| compound | space group | functional | result | observed |
|---|---|---|---|---|
| rhombohedral PrAlO3 | - | optB88-vdW | elastic constant C33 404 GPa; elastic constant C44 121 GPa; elastic constant C66 112 GPa | - |
| Ag7AsS6 | P213 | vdW-DF-cx | ΔE_f -0.07 eV atom⁻¹ | formation enthalpy = -201 kJ/mol (by electromotive force measurements) |
| monoclinic WO2 | - | HSE06 | μ_spin(W) 0.00 Bohr magnetons | - |
| NaCl-type PrAs | - | revPBE+D3 | ΔE_f -1.50 eV atom⁻¹ | formation enthalpy = -73.4 kcal/mol (NaCl structure) |